According to r²SCAN, RbPdAuCl4 (Imma) has an E_form of -1.0 eV per atom. According to r²SCAN, A15 triniobium aluminide (Pm-3n) has a density of 7.29 g/cm³, a decomposition energy (negative if stable) of 37 meV per atom, an energy of cohesion of 5.95 eV per atom and a DOS at the Fermi level of 1.65 per eV per atom. Experiment gives it a density of 7.272 g/cm³ (X-ray). According to GGA-PBE, Ag5SbS4 (Cmc21) has a density of 5.87 g/cm³, a decomposition energy (negative if stable) of 18 meV per atom and an energy of cohesion of 2.86 eV per atom. Experimentally, it has a density of 6.26 g/cm³ (stephanite). According to PBEsol, harmonic, KBeH3 (R3m) has a PBEsol frequency of the lowest zone-center optical mode (imaginary given as negative) of 202 cm-1, a highest Γ-point phonon frequency without LO-TO splitting (PBEsol) of 1666 cm-1, a PBEsol frequency of the softest cell-doubling mode (negative values denote imaginary modes) of -115 cm-1, a PBEsol frequency of the most unstable phonon mode (negative, or 0 if no mode is unstable) of -115 cm-1 and a highest phonon frequency calculated with PBEsol of 1758 cm-1. At the GGA-PBE level, MoNi6Rh2 (Immm) shows an E_form of -0.1 eV per atom. According to AFQMC on cohesion (against r2SCAN+rVV10), B1 strontium sulfide has an auxiliary-field quantum Monte Carlo correction to the cohesive energy of -0.16 eV per atom. At the GGA-PBE level, 2H-BaCoO3 (P63/mmc) shows an atomic volume of 13 Å³ per atom. Measurements on BaCoO3 (P-6m2) find a volume of 13.11 Å³/atom (diffraction). According to r²SCAN, Ni8Zn (I4/mmm) has an atomic volume of 11 Å³ per atom.